Nb2IrSi2 (space group P4/mbm), (100) surface, 9.2 Å film; HSE06; calculated E_gap 0.00 eV
Pb3Sn3S4TeSe (space group Cm); HSE06; calculated E_gap 0.23 eV
RhNi3Si2 (space group Pmc21); HSE06; calculated E_gap 0.00 eV
N2SbU2 (space group I4/mmm), (101) surface, t_film = 3.6 Å; PBEsol; calculated E_gap 0.00 eV
MgO2Sn (space group Ama2), (010) surface, t_film = 9.3 Å; r2SCAN+rVV10; calculated E_gap 1.98 eV
Fe2O9SnSr3 (space group P-3m1); PBEsol; calculated E_gap 0.00 eV
ordered HgS0.5Te0.5 (space group I-42d); HSE06; calculated E_gap 0.00 eV
Ba2NiRh (space group R3m), (11-20) surface, t_film = 4.2 Å; BEEF-vdW; calculated E_gap 0.00 eV
InRuSc (space group I4mm); HSE06; calculated E_gap 0.76 eV
K2S3SeSrZn2 (space group Cm); r²SCAN; calculated E_gap 2.60 eV
F2HfO6P2 (space group P-3m1); HSE06+D3; calculated E_gap 6.74 eV
AgPt5 (space group P4/mmm), (110) surface, t_film = 3.9 Å; MS-PBEl; calculated E_gap 0.00 eV
Ag2Au8Sc, film, in (100) orientation,, thickness: approx. 14 Å, indexing: ordered cell, substitution: Li for outermost Ag; PBEsol; calculated E_gap 0.00 eV
TiAu4 (space group I4/m), (101) surface, 6.7 Å film; PBEsol; calculated E_gap 0.00 eV
AgGaO4Zn2 (space group I-42m), (100) surface, t_film = 7.2 Å; HISS; calculated E_gap 2.81 eV
ordered In0.25Ga0.75As0.25Sb0.75 (space group R3m); HSE06; calculated E_gap 0.00 eV
Al2Mg2Se5 (space group P-3m1), 2D slab, 1 ML; HSE06+D3; calculated E_gap 2.33 eV
Cu3Ni (space group P4/mmm), (110) surface, t_film = 3.5 Å; r2SCAN+SOC; calculated E_gap 0.00 eV; vs experiment: bulk Cu0.75Ni0.25 (alloy, Fm-3m): band gap = 0 eV (metallic, no gap)
CdMgS2SeZn (space group C2); HSE06; calculated E_gap 2.82 eV
Sn5Pb3Se8 (space group Cm); rev-vdW-DF2; calculated E_gap 0.54 eV
S2Sb5Se5 (space group C2/m); HSE06; calculated E_gap 0.00 eV
ordered Hg0.75Zn0.25Se0.5Te0.5 (space group R3m), (11-20) surface, t_film = 6.6 Å; PBEsol; calculated E_gap 0.92 eV
B2C2Y (space group I4/mcm), (101) surface, t_film = 8.5 Å; r²SCAN; calculated E_gap 0.00 eV; vs experiment: bulk B2C2Y (P4/mbm): band gap = 0 eV (a metal, no gap)
HInK (space group R-3m), (11-20) surface, t_film = 5.1 Å; r²SCAN; calculated E_gap 0.49 eV
Au (space group C2/m); LDA; calculated E_gap 0.00 eV; vs experiment: Au (phase not stated): band gap = 0 eV (a metal, no gap)
Fe2Pt6Ni (space group Fmmm); HSEsol; calculated E_gap 0.00 eV
O6SbTeTl (space group P312), (11-20) surface, t_film = 7.9 Å; EV93; calculated E_gap 2.40 eV
EuAl2Ge2 (space group P-3m1), (11-20) surface, 8.4 Å film; rVV10+U+SOC; calculated E_gap 0.00 eV
BaCuSbSe3 (space group P21/m); HISS; calculated E_gap 1.62 eV
Bi2CaIn2 (space group P63/mmc); HSE06; calculated E_gap 0.00 eV
AsCa2MgP (space group Cmc21); TASK; calculated E_gap 2.35 eV
TiZn3Zr2 (space group P4/mmm), (101) surface, t_film = 9.2 Å; r²SCAN; calculated E_gap 0.00 eV